Calculated properties

| compound | symmetry | case | method | remark | result | measured |
|---|---|---|---|---|---|---|
| InAu2AsSe4 | P1 | - | PBEsol | without LO-TO splitting | highest optical phonon frequency at Γ 234 cm^-1 | - |
| Y3Fe2Zn | No. 123 | - | LDA | - | magnetization M 0.29 μ_B/atom | - |
| Au9InSb2 | No. 164 | - | HSE06 | - | mean atomic volume 19.1 Å³ per atom | - |
| TiMoS4 | R3m | -2.4% uniaxial strain along [1-100], other dimensions held | r2SCAN+D3(BJ) | - | lowest optical phonon frequency at Γ (imaginary shown as negative) 34.57 cm^-1 | - |
| Ag2TlGaSSe3 | No. 1 | - | PBEsol | - | lowest optical phonon frequency at Γ (imaginary shown as negative) 24.20 cm^-1 | - |
| half-Heusler TiIrAs | No. 216 | - | AM05 | - | me* 0.22 m_e | - |
| HfTa2S5Se | No. 156 | - | LDA | - | heat of formation -1.29 eV/atom | - |
| molybdenum | No. 70 | - | PBEsol | - | mean atomic volume 15.6 Å³ per atom | Mo (Im-3m): volume 15.57 Å³/atom (diffraction) |
| InNbCu4 | No. 216 | - | MS0 | - | near-Fermi-level density of states (DOS, window half-width ≈ 0.2 eV) 0.541 states/eV per atom; spin polarisation in the vicinity of the Fermi level 74.02 %; maximum local spin moment 1.175 μB | - |
| Nb3Mo | No. 63 | - | PBEsol | without LO-TO splitting | highest optical phonon frequency at Γ 248 cm^-1 | - |
| LaYIn2Sc4Te4 | No. 107 | - | PBEsol | - | heat of formation -0.70 eV/atom | - |
| TiAgB | No. 63 | - | BEEF-vdW | - | heat of formation -0.45 eV/atom | - |